vdW-DF3-opt2 predicts that AlGaSSe2 (Cc, no. 9) (remark: doubtful: it includes the strain energy of another functional's geometry) has an energy of mixing from Ga2SSe2 and Al2SSe2 in the I41md structure of 3.472 meV/atom. PET-MAD-S 1.6 (machine-learned potential) gives Ta2CdC (P63/mmc) (remark: without LO-TO splitting) a top optical phonon of 646 cm⁻¹. HSE06 gives ordered Ga0.75Al0.25N (R3m, no. 160) a calculated smallest direct gap of 3.478 eV. Experiment gives Ga0.75Al0.25N (alloy, P63mc) a band gap of 3.95 eV (film, 106 nm, 300 K, spectroscopic ellipsometry). PBEsol predicts that BeLi2SiTe4 (I-4, no. 82) has an elastic constant C13 of 29.14 GPa, an elastic constant C33 of 41.39 GPa, an elastic constant C44 of 21.81 GPa, a Poisson's ratio (Hill average) of 0.316, a longitudinal speed of sound in a polycrystal of 3.440 km/s and a transverse speed of sound in a polycrystal of 1.784 km/s. PBEsol gives ordered In0.5Al0.5Pb (P4/mmm, no. 123) a calculated band gap of 0.0 eV. optB88-vdW gives SrZnGa2O5 (C2, no. 5) a mean electron mass of 0.23 electron masses. r2SCAN+rVV10 predicts that KLiGeCl6 (F-43m) has a mean electron mass of 0.44 electron masses. HLE16 gives chalcopyrite AgAlSe2 (I-42d) (at 1 GPa) a mean electronic relative permittivity of 4.905 and a long-wavelength refractive index (mean over directions) of 2.215. In experiments on AgAlSe2 (chalcopyrite, I-42d) at ambient pressure, the refractive index is 2.47. r2SCAN+D3(BJ) gives MoSSe (P3m1, no. 156) a lattice constant a of 3.233 Å, a lattice constant c of 25.36 Å, a density of 5.989 g/cm³ and a mean distance to the nearest neighbour of 2.454 Å. When MoSSe (P3m1) is measured, a = 3.25 Å (film, 1 layer, 13 K, STM height profile). rev-vdW-DF2 gives BaMgAsF (P4/nmm, no. 129) (fixed BaMgPF cell) a calculated band gap of 1.8 eV. PBEsol predicts that HfNb2O7 (Pa-3, no. 205) has a mean electron mass of 0.75 electron masses. MACE-MPA-0 (machine-learned potential) gives BeCu2SnTe4 (I-4, no. 82) (-0.8% [100] uniaxial strain) a volume of 28 Å³ per atom. MACE-MPA-0 (machine-learned potential) predicts that ordered Ga0.75Al0.25P0.5As0.5 (P3m1, no. 156) (+2.4% [1-100] uniaxial strain) has an energy relative to the unstrained cell of 4.046 meV/atom and a uniaxial stress, positive in tension of 2.438 GPa. PBEsol gives LiBaTlSb2 (I-4m2, no. 119) a density of states within about 0.2 eV of the Fermi level of 0.200 states/eV per atom, a shear modulus (Hill average) of 10.34 GPa, a Young's modulus (Hill average) of 28.26 GPa, an elastic constant C11 of 53.30 GPa, an elastic constant C12 of 16.46 GPa and an elastic constant C13 of 29.72 GPa. r2SCAN predicts that tetragonal potassium niobium oxide (+2% [001] uniaxial strain) has a lattice constant a of 3.962 Å, a lattice constant c of 4.189 Å, a density of 4.545 g/cm³, a mean distance to the nearest neighbour of 2.086 Å, a shortest distance from Nb to its first shell of neighbours of 1.831 Å and a longest distance from Nb to its first shell of neighbours of 2.358 Å. Experimentally, unstrained KNbO3 (orthorhombic, Amm2) has a density of 4.621 g/cm³ (single crystal). Experimentally, unstrained KNbO3 (tetragonal perovskite, P4mm) has a = 3.997 Å. HSE06 gives ordered BaYAgSe0.5S2.5 (Cm, no. 8) (fixed Ba2La2Ag2SeS5 cell) a calculated smallest direct gap of 2.236 eV.